DFT results

CaGaN (P4/nmm, No. 129) was studied in r2SCAN meta-GGA, where its volume per atom equals 15.8 Å³ per atom. Experiment gives CaGaN (P4/nmm) a volume of 16.05 Å³/atom (diffraction).
Within r2SCAN meta-GGA, HoIrSi3 (I4mm) is found to have a G of 65 GPa and a modulus of elasticity in tension of 169 GPa.
Within r2SCAN+rVV10, the CCl<sub>2</sub>F<sub>2</sub>(110) surface (Fdd2, No. 43) is found to have a specific surface energy of 0.09 J m-2.
Li<sub>2</sub>SiS<sub>3</sub> (Cmc2<sub>1</sub>, No. 36) was studied in AMSET without the carriers' screening of phonons (r2SCAN's bands fitted to HSE06's, with spin-orbit coupling), where its n-type carrier mobility at 600 K computed with AMSET equals 12 cm² V⁻¹ s⁻¹, its (S²σ)_max (n-type, T = 600 K, AMSET) equals 6.7 μW/(cm K²), its n-type Seebeck coefficient S (10¹⁹ cm⁻³, 600 K, AMSET) equals -414 μV K⁻¹, its ZT at optimal n-type doping (T = 600 K, assumed κ<sub>L</sub>) equals 0.34, its electron mobility μ<sub>e</sub> at 600 K along the second-highest-mobility axis (AMSET) equals 11 cm² V⁻¹ s⁻¹ and its polar optical phonon scattering rate of electrons in the pure crystal at 600 K equals 187.9 per ps.
ScAg2In4 (I4/mmm) was studied in r2SCAN meta-GGA, where its net magnetic moment μ equals 0.00 Bohr magnetons per atom.
hexagonal FeInO<sub>3</sub> was studied in r2SCAN+U, at 300 K with vibrations, where its V(300 K) from r2SCAN+U including phonons equals 11.93 Å³ per atom. As measured, it has a volume of 11.67 Å³/atom (296 K, diffraction).
Na<sub>2</sub>CoGeO<sub>4</sub> (Pmn2<sub>1</sub>, No. 31) was studied in r2SCAN+U, where its K<sub>0</sub> equals 80 GPa.
Within DD-r2SCANH with spin-orbit coupling, ordered CdTe<sub>0.5</sub>Se<sub>0.5</sub> (P-4m2, No. 115) is found to have a calculated bandgap of 1.43 eV.
the CsLi<sub>6</sub>NbO<sub>6</sub>(10-11) surface (R-3m, No. 166) was studied in r2SCAN meta-GGA, where its IP equals 3.55 eV.
HgIn2O4 (Fd-3m) (temperature: 300, grain: 20, mass of: Hg, mass: 65.0) was studied in Boltzmann equation in r2SCAN, with Hg's mass set to 65, where its directionally averaged κ<sub>L</sub> at room temperature from the r2SCAN phonon BTE with one element's mass altered equals 6.91 W/(m·K), its maximum directional κ<sub>L</sub> at room temperature from the r2SCAN phonon Boltzmann transport equation with one element's mass modified equals 6.91 W/(m·K), its lowest directional κ<sub>L</sub> at room temperature (r2SCAN, phonon BTE, mass of one element altered) equals 6.91 W/(m·K), its lattice thermal conductivity anisotropy κ<sub>max</sub>/κ<sub>min</sub> at room temperature with one element's mass changed (BTE, r2SCAN) equals 1.00, its orientationally averaged lattice thermal conductivity κ<sub>l</sub> at room temperature with monoisotopic elements and mass substitution on one species (Peierls–Boltzmann equation, r2SCAN) equals 6.92 W/(m·K) and its r²SCAN BTE mode-averaged phonon linewidth normalized by frequency at room temperature with mass substitution on one element equals 2.25 %.
Cu2BeSiTe4 (I-4) (temperature: 600, bands: hse06, carriers: holes, doping: 19) was studied in strained cells' stresses (r2SCAN+rVV10), where its AMSET input longitudinal modulus equals 107 GPa.
Within phonons alone in r2SCAN, at 300 K, Cu5GeP (P4/mmm) is found to have a conduction-electron mean free path at room temperature calculated with r2SCAN plus any correction for spin-orbit interaction of 12.1 nm and an intrinsic (phonon-limited) resistivity ρ<sub>e</sub>-ph at room temperature (r²SCAN plus SOC correction, if any) of 9.84 uOhm cm.